Computed values

crystal & symmetry & system & expt. & method & remark & result \\
\hline
rock-salt bismuth monoselenide & - & at 2 GPa & BiSe (Fm-3m) at ambient pressure: volume = 26.87 Å³/atom (diffraction) & PBE+D4 & - & volume 27 Å³/atom \\
AuNiPdSn & P3m1 & - & - & DFT-PBEsol & - & volume 18 Å³/atom \\
MgAuBi & P4/nmm & - & - & DFT-PBEsol & - & volume 23 Å³/atom \\
monoclinic Cd$_3$SSe$_3$Zn & Cm, monoclinic & - & - & DFT-PBE & - & mean electron mass 0.07 m_e \\
trigonal tellurium & - & -1% biaxial strain in the (0001) plane & - & PBE+D3(BJ) & - & lowest optical phonon at the zone centre (negative if imaginary) 79.98 cm⁻¹ \\
orthorhombic N$_8$Si$_3$Zr$_3$ & Imm2, orthorhombic & - & - & PET-MAD-S 1.6 (machine-learned potential) & - & volume 12 Å³/atom \\
hexagonal CrN$_2$Zr & P-6, hexagonal & - & - & SevenNet-l3i5 (machine-learned potential) & - & shear modulus (Hill average) 40.48 GPa; Young's modulus (Hill average) 114.7 GPa; elastic constant C11 325.0 GPa; elastic constant C12 247.9 GPa; elastic constant C13 126.1 GPa; elastic constant C33 423.3 GPa \\
CaMnF4 & I4/mcm & +1.2% biaxial strain in the (001) plane & - & PBEsol+U & - & net moment 0.8 μB/atom \\
alpha-aluminum hydride & - & -1.6% biaxial strain in the (0001) plane & unstrained AlH3 (R-3c): optical gap = 3.72 eV (powder, UV-vis diffuse reflectance absorption edge) & GW (G₀W₀@PBE) & - & calculated smallest direct gap 4.438 eV \\
orthorhombic O$_4$TiV & Pmn2$_1$, orthorhombic & +1.5% biaxial strain in the (001) plane, other dimensions held & - & DFT-PBE & - & calculated band gap 0.0 eV \\
Ta2W3CN4 & P-6m2 & -2% biaxial strain in the (11-20) plane & - & DFT-PBEsol & - & density of states within about 0.2 eV of the Fermi level 0.424 states/eV per atom; energy relative to the unstrained cell 21.52 meV/atom; mean in-plane stress, positive in tension -16.43 GPa \\
MoSe$_3$SnTe & - & sheet & - & HSE03 & doubtful: this k-mesh is coarse for a metal & work function 5.6 eV \\
GeSb2Se4 & I-4m2 & at 4.5 GPa & - & DFT-PBEsol & - & lattice constant a 5.536 Å; lattice constant c 10.85 Å; density 6.313 g/cm³; mean distance to the nearest neighbour 2.721 Å; shortest distance from Ge to its first shell of neighbours 2.657 Å; longest distance from Ge to its first shell of neighbours 2.770 Å \\
tetragonal BaCaHfO$_6$Ti & I-4, tetragonal & at 2.5 GPa & - & DFT (LDA) & - & calculated band gap 2.8 eV \\
trigonal Ba$_3$HfO$_9$Zr$_2$ & P-3m1, trigonal & - & - & SevenNet-l3i5 (machine-learned potential) & without LO-TO splitting & top optical phonon 770 cm-1 \\
monoclinic ScNbO$_4$ (scandium niobate) & P2$_1$, monoclinic & on the lattice of AlNbO4 & - & DFT-PBEsol & - & mean electron mass 1.85 m_e \\
monoclinic GeO$_4$Sn$_2$Zn & Cm, monoclinic & -2.4% biaxial strain in the (100) plane & - & DFT-PBE & - & volume 16 Å³/atom \\
tetragonal AlGaP$_2$ & P-4m2, tetragonal & +1% biaxial strain in the (001) plane, other dimensions held & - & DFT-PBE & without LO-TO splitting & top optical phonon 413 cm-1 \\
rhombohedral AlGaO$_3$ & R3, rhombohedral & - & - & DFT-PBE & - & volume 10 Å³/atom \\
monoclinic Ag$_2$BiO$_3$ & Pc, monoclinic & +3.38% shear strain between [100] and [010] & Ag2BiO3 (Pnn2): optical gap = 1.25 eV (roughly, at an unstated temperature, by spectroscopic ellipsometry, on a polycrystal) & DFT-PBEsol & doubtful: it relaxed to a cell whose proportions differ from the given one's by over 8% & calculated band gap 0.6 eV \\
tetragonal CdPbTe$_2$ & I4/mcm, tetragonal & at 3 GPa & - & DFT-r2SCAN & - & lattice constant a 7.913 Å; lattice constant c 7.331 Å; density 8.318 g/cm³; mean distance to the nearest neighbour 2.988 Å; shortest distance from Pb to its first shell of neighbours 3.400 Å; longest distance from Pb to its first shell of neighbours 3.956 Å \\
rhombohedral AuClInSb & R3m, rhombohedral & at 1.5 GPa & - & AM05 & - & volume 25 Å³/atom \\
InGaPAs & R3m & - & - & DFT-HSE06 & - & calculated smallest direct gap 0.867 eV \\
hexagonal C$_3$NbTa$_2$ & P-6m2, hexagonal & - & - & PET-OMat-S (machine-learned potential) & without LO-TO splitting & top optical phonon 669 cm-1 \\
rhombohedral HgSb$_2$Si & R3m, rhombohedral & - & - & PET-OMAD-S (machine-learned potential) & - & lowest optical phonon at the zone centre (negative if imaginary) 31.76 cm⁻¹ \\
YGa2InN4 & P2/m & - & - & DFT-PBEsol & - & calculated band gap 0.2 eV \\
tetragonal CrHfN$_2$ & P4/mmm, tetragonal & - & - & DFT-PBE & - & volume 11 Å³/atom \\
antiperovskite lithium oxychloride & - & - & - & DFT-r2SCAN & - & volume 11 Å³/atom \\
rhombohedral C$_2$HfTi & R-3m, rhombohedral & -2.25% biaxial strain in the (0001) plane & - & DFT-r2SCAN & doubtful & energy relative to the unstrained cell 21.33 meV/atom \\
hexagonal GeSi$_3$Y$_5$ & P6$_3$/mcm, hexagonal & - & - & DFT-PBE & - & density 4.736 g/cm³; mean distance to the nearest neighbour 2.952 Å; lattice constant a 8.760 Å; lattice constant c 6.346 Å; mean distance from the Ge site to its 6 nearest neighbours 2.810 Å \\
tetragonal BaGe$_2$O$_6$Sr & P4/mmm, tetragonal & - & - & DFT-PBE & doubtful & density of states within about 0.2 eV of the Fermi level 0.040 states/eV per atom \\
InB3O6 & C2 & - & - & MACE-MPA-0 (machine-learned potential) & - & shear modulus (Hill average) 17.49 GPa; Young's modulus (Hill average) 49.16 GPa \\